When Bi2NiO2F4 (I4/mmm) is calculated with r2SCAN, the total magnetic moment per atom is 0.00 Bohr magnetons per atom.

We ran PBE on Ta₄Re₅ (I4/mmm, No. 139) and found that its volume is 16.3 Å³ per atom.

When LuY2O4I (Cmc21) is calculated with HSE06, the calculated smallest direct band-gap energy E_g,dir is 5.58 eV and the crystallographic density D_x is 6.47 g cm⁻³.

We ran r2SCAN on Ca₂Mn₂NiAs₃ (P6₃/mmc, No. 194) and found that its volume is 20.5 Å³ per atom.

When Cs2MnF5 (P4/mmm) (element: Mn) is calculated with r2SCAN+U+V (U and V by linear response), the maximum local magnetic moment (r2SCAN+U+V) is 3.29 μB.

When calcium imide (P2₁/m, No. 11) is calculated with PBE, the total magnetic moment per atom is 0.00 Bohr magnetons per atom.

We ran r2SCAN on diiron silicide (Cmcm, No. 63) and found that its total magnetic moment per atom is 1.51 Bohr magnetons per atom.

When the (111) WNiB surface (Cmcm, No. 63) (no spin) is calculated with r2SCAN, the surface formation energy is 2.60 J/m2.

We ran r2SCAN on GaTaF6 (P-1) and found that its volume is 13.1 Å³ per atom.

As measured, MgMoO4 (C2/m) has a formation enthalpy of -329.9 kcal/mol (298 K). We ran PBE on magnesium molybdate (F4̄3m, No. 216) and found that its formation energy per atom is -2.32 eV/atom.

We ran r2SCAN on K3RhO4 (I-42m) and found that its formation energy per atom is -1.18 eV/atom.

When KTl₂PdBr₅ (P4/mmm, No. 123) is calculated with r2SCAN+rVV10, the crystallographic density D_x is 5.35 g cm⁻³, the E_hull (compound itself excluded from the hull) is 47 meV atom⁻¹ and the cohesive energy is 2.91 eV/atom.

We ran r2SCAN on NaBC₂O₆ (C222₁, No. 20) and found that its formation energy per atom is -1.82 eV/atom.

As measured, Mo2O3(PO4)2 (Pnma) has a volume of 13.79 Å³/atom (diffraction). We ran r2SCAN+U on Mo₂O₃(PO₄)₂ (P1̄, No. 2) and found that its volume is 12.8 Å³ per atom.

Experiment gives Cs2MoO4 (orthorhombic, Pnma) a density of 4.36 g/cm³ (ceramic, 298 K, theoretical density from X-ray lattice parameters, powder XRD). When cesium molybdate (Fddd, No. 70) is calculated with HSE06, the calculated smallest direct band-gap energy E_g,dir is 6.16 eV, the crystallographic density D_x is 3.96 g cm⁻³ and the E_hull (compound itself excluded from the hull) is -179 meV atom⁻¹.

We ran r2SCAN+rVV10 on CsBSe3 (P21/c) and found that its formation energy per atom is -0.71 eV/atom.

When K₂Ba₄Si₂O₉ (I4/m, No. 87) is calculated with r2SCAN, the crystallographic density D_x is 4.60 g cm⁻³ and the cohesive energy is 5.51 eV/atom.

When Li₃Co₂(PO₄)(P₂O₇) (P1, No. 1) is calculated with r2SCAN, the maximum on-site magnetic moment is 2.61 μB, the net magnetization is 0.00 T and the energy advantage of parallel spin alignment over the best alternative arrangement is -2 meV per magnetic atom.

When TiNiH₃ (Cmcm, No. 63) is calculated with r2SCAN, the formation energy per atom is -0.35 eV/atom.

We ran r2SCAN+rVV10 on PdTcCl₆ (P3̄1c, No. 163) and found that its crystallographic density D_x is 3.67 g cm⁻³, its E_hull (compound itself excluded from the hull) is 1 meV atom⁻¹ and its cohesive energy is 3.29 eV/atom.

When LiTaO₂ (P6₃/mmc, No. 194) is calculated with HSEsol, the calculated smallest direct band-gap energy E_g,dir is 2.73 eV, the calculated band gap including spin-orbit coupling is 2.49 eV, the crystallographic density D_x is 9.86 g cm⁻³ and the E_hull (compound itself excluded from the hull) is -66 meV atom⁻¹.

We ran a test of r2SCAN+U's magnetic order (no splitting calculated) on Mg4Ni2PtO8 (Pmmm) and found that its average altermagnetic spin splitting (HSE06) is 0.000 eV.

We ran r2SCAN+rVV10 on Ba₂HgP₂ (Cmc2₁, No. 36) and found that its total magnetic moment per atom is 0.00 Bohr magnetons per atom.

When Fe3Pt (Cu3Au (L1_2) type, ordered, Pm-3m) is measured, the saturation moment per atom is 2.2 μB (extrapolated to 0 K, magnetization). When Fe3Pt (Cu3Au type, Pm-3m) is measured, the ordered moment is 2.7 μB (for Fe, 4.2 K, atomically ordered). When Fe3Pt (R-3m) is calculated with r2SCAN, the maximum on-site magnetic moment is 3.03 μB, the net magnetization is 2.04 T, the magnitude of the spin polarization at the Fermi level is 45 % and the energy advantage of parallel spin alignment over the best alternative arrangement is 171.4 meV per magnetic atom.